At the r²SCAN level, In₂Al₅As₄Sb₃ (R3m) (under uniaxial strain of +1.5% in the [0001] direction) shows a calculated band gap of 0.00 eV. At the HSE06+D3 level, C4H12Si (Pnma) shows a calculated band gap of 7.20 eV. At the LDA level, Li3SbS4 (I4/mmm) (at 3 GPa) shows a calculated band gap of 0.00 eV. At the HSE06 level, Ba₅Sb₂OS (P4/mmm) shows a calculated band gap of 1.17 eV. At the MS-PBEl level, Sc₆Mn₃AlGa₂C₃ (C2/m) shows a calculated band gap of 0.00 eV. At the rev-vdW-DF2 level, ordered Mo₀.₅W₀.₅O₃ (P4mm) (-2.4% uniaxial deformation along [110], cell otherwise fixed) shows a calculated band gap of 0.22 eV. According to LC-ωPBE, BaCaSn2O6 (R32) has a calculated band gap of 8.86 eV. According to HSE06, MnH2 (I4/mmm) (remark: not the ground state) has a calculated band gap of 0.00 eV. Measurements on MgBi2O6 (trirutile, P42/mnm) find a band gap of 1.61 eV. At the WC level, MgBi2O6 (P-31m) (remark: doubtful: the gap is so narrow that the bands may be crossed or inverted) shows a calculated band gap of 0.11 eV. Experiment gives SnSSe (alloy, P-3m1) a band gap of 1.59 eV (nanostructure, diffuse reflectance). At the r2SCAN+D3(BJ) level, SnSSe (Cmc2₁) shows a calculated band gap of 1.05 eV. According to LAK, CaMg₂As₂O₈ (R-3) has a calculated band gap of 4.38 eV. At the rVV10 level, COS (R3m) (at 3 GPa) shows a calculated band gap of 4.01 eV. At the SCAN0 level, MgCd2Zn3S6 (P3m1) (+2% biaxial strain in the (11-20) plane) shows a calculated band gap of 3.26 eV. In experiments on SiTe (amorphous), the optical gap is 1.24 eV (mobility edge to mobility edge transition, pump-probe reflectivity). At the HSE06 level, SiTe (Cmc21) (started as Cmc21) shows a calculated band gap of 1.02 eV. According to GLLB-SC, Cd₆S₂Se₃Te (Pm) (under uniaxial strain of +0.8% in the [001] direction) has a calculated band gap of 1.05 eV. According to PBEsol, V₂FeNi₅ (Cmmm) has a calculated band gap of 0.00 eV.